Computed values

ordered Ba$_{0.5}$Ca$_{0.5}$F$_{2}$ in Cmcm by MS-B86bl => electron effective mass m* 0.67 m_0
sodium alanate (NaAlH$_{4}$) in Cmcm by r2SCAN+D3(BJ) => volume 12.6 A^3/atom [measured: NaAlH4 (I41/a): volume 11.92 Å³/atom (diffraction)]
Ba$_{2}$IrNiO$_{6}$ in Fm-3m by SCAN => net magnetization 0.50 μ_B/atom
PtSSe in R-3m, +5.4% shear strain between [1-100] and [0001] by HSE06+D3(BJ) => computed direct band gap 1.245 eV, E$_{strained}$ − E$_{unstrained}$ 2.188 meV atom⁻¹, shear stress 0.448 GPa
Na2MoF5 in P4/mmm by TPSS (remark: not the ground state; doubtful) => m$_{h}$* (harmonic average over directions) 2.458 m_0
Sr2Ni2Ru2Si3Ge in C2 by rSCAN => density of electronic states g(E) within roughly 0.4 eV on either side of the Fermi level 0.395 states/eV per atom
Hf$_{2}$NbSe$_{2}$Te$_{4}$ in P3m1, +1.5% uniaxial strain along [11-20] by HSE12s => computed band gap E$_{g}$ 0.00 eV
NbRh in P4/mmm, -0.8% biaxial strain in the (100) plane by SCAN => computed band gap E$_{g}$ 0.00 eV [measured: unstrained NbRh (L1_0, P4/mmm): band gap 0 eV (a metal, no gap)]
PtAg$_{3}$ in P4/mmm by DFT (r2SCAN) => mass per unit volume 12.95 g/cm^3, average distance from each atom to its closest neighbor 2.844 Å, unit cell dimension a 2.848 Å, unit-cell parameter c 8.201 Å, mean Ag-site bond distance (CN = 12) 2.872 Å
InAl2N3 in I-4m2, at 5 GPa by GLLB-SC => computed direct band gap 3.256 eV
hexagonal lanthanum oxide in P-3m1, +1.6% biaxial strain in the (10-10) plane by DFT-PBEsol => lowest zone-center optical phonon frequency (negative if imaginary) 100.8 cm-1
In$_{3}$Ga$_{2}$As$_{4}$Sb in R3m, +1% biaxial strain in the (0001) plane by DFT (r2SCAN) => computed band gap E$_{g}$ 0.00 eV
ScZn$_{3}$GaSe$_{6}$ in R3m by r2SCAN+D3(BJ) => formation energy from the elements -1.00 eV atom⁻¹
tellurantimony (antimony telluride) by DFT (LDA) (remark: without LO-TO splitting) => highest phonon wavenumber at q = 0 (without LO–TO splitting) 167 cm-1 [measured: highest zone-centre phonon 166.4 cm⁻¹ (Raman)]
ZrCuIn in P6$_{3}$/mmc by hybrid DFT (HSE06) (remark: doubtful: it includes the strain energy of another functional's geometry) => formation energy from the elements -0.28 eV atom⁻¹
Rh$_{7}$Ga in Fm-3m, +0.8% uniaxial strain along [001] by PET-MAD-S 1.6 (machine-learned potential) => lowest zone-center optical phonon frequency (negative if imaginary) 86.24 cm-1
magnesium selenide (MgSe) in P4$_{2}$/mnm, +0.8% biaxial strain in the (100) plane by GAM => lowest zone-center optical phonon frequency (negative if imaginary) 60.64 cm-1, average electronic part of the relative permittivity 4.348, directionally averaged long-wavelength refractive index 2.085 [measured: unstrained MgSe (phase not stated): refractive index 2.44 (at 589 nm); unstrained MgSe (rock salt, Fm-3m): electronic permittivity 5.9]
RhNiHg2 in P4/mmm by DFT-PBEsol => C$_{13}$ 151.2 GPa, C$_{33}$ 189.3 GPa, C$_{44}$ 95.10 GPa, isotropic Poisson ratio (VRH) 0.359, longitudinal wave velocity of the polycrystalline aggregate 3.943 km s⁻¹, isotropic aggregate V$_{S}$ 1.847 km s⁻¹
cristobalite-type BPO4 in I-4, at 4 GPa by DFT (r2SCAN) => ΔV/V -5.967 %
Al$_{2}$SiS in I-42d by DFT-PBEsol => K$_{0}$ 69 GPa
CsAcTeSe in R3m, +1% uniaxial strain along [11-20], other dimensions held by DFT-PBEsol => E$_{strained}$ − E$_{unstrained}$ 0.600 meV atom⁻¹, uniaxial stress σ (positive in tension) 0.469 GPa
r-BN in R3m, +2% uniaxial strain along [11-20], other dimensions held by rev-vdW-DF2 => E$_{strained}$ − E$_{unstrained}$ 9.311 meV atom⁻¹, uniaxial stress σ (positive in tension) 16.88 GPa
Fe3GaSi2 in P6/mmm by MACE-MPA-0 (machine-learned potential) => C$_{44}$ 77.89 GPa, highest phonon frequency at q = 0 for the cell used in the calculation 341.0 cm-1, isotropic Poisson ratio (VRH) 0.260, longitudinal wave velocity of the polycrystalline aggregate 6.349 km s⁻¹, isotropic aggregate V$_{S}$ 3.618 km s⁻¹, elastic-constant Debye temperature T$_{D}$ 501.3 K
Rh$_{2}$As$_{2}$SeS in P2$_{1}$ by DFT (r2SCAN) => formation energy from the elements -0.70 eV atom⁻¹